Calculated properties

When monoclinic TaNbO2Br4I2 in Cm is calculated with optB86b-vdW, the calculated energy gap is 0.9 eV.
We ran DFT (LDA) on rhombohedral CaZn3O4 in R3m and found that its calculated energy gap is 1.0 eV.
When orthorhombic Sn2SiGe2 in Imm2 is calculated with hybrid DFT (HSE06), the calculated energy gap is 0.0 eV.
We ran DFT (LDA) on tetragonal SrTi2Ir3 in P4/mmm and found that its calculated energy gap is 0.0 eV.
We ran HSE12 on tetragonal SrAl4 in I4/mmm and found that its calculated energy gap is 0.0 eV.
When rhombohedral PdB4 in R-3m is calculated with HISS+SOC, the calculated energy gap is 0.0 eV.
When orthorhombic Mg2SnZnO4 in Pmm2 is calculated with hybrid DFT (HSE06), the calculated energy gap is 1.7 eV.
When wurtzite CdTe in P6_3mc (uniaxial strain ε = -0.5% along [0001]) is calculated with hybrid DFT (HSE06), the calculated energy gap is 1.6 eV. As measured, CdTe (P63mc) has a band gap of 1.47 eV (film, UV-Vis absorption).
When cubic Cs3AuO in Pm-3m is calculated with hybrid DFT (HSE06), the calculated energy gap is 0.8 eV.
When triclinic Nb5V3Au4 in P1 is calculated with DFT (r2SCAN), the calculated energy gap is 0.0 eV.
We ran HSE06+D3 on hexagonal TeAsBr in P6_3mc and found that its calculated energy gap is 1.5 eV.
When monoclinic Rb2CaThSe4 in P2/m is calculated with Hartree-Fock, the calculated energy gap is 8.4 eV.
When orthorhombic MgZnO2 in Pmn2_1 (+0.8% equibiaxial strain in (001)) is calculated with DFT (LDA), the calculated energy gap is 1.8 eV. As measured, Mg0.5Zn0.5O (alloy) has a band gap of 4.5 eV (film, metastable solid solution).
When CaSc2Rh3 in P4/mmm (on the lattice of CaSc2Pt3) is calculated with HSE12s, the calculated energy gap is 0.0 eV.
When HfSnS2Se2 in P-3m1 is calculated with PBE0, the calculated energy gap is 1.5 eV.
We ran hybrid DFT (HSE06) on orthorhombic La2Ni2O3N in Fmmm and found that its calculated energy gap is 0.0 eV.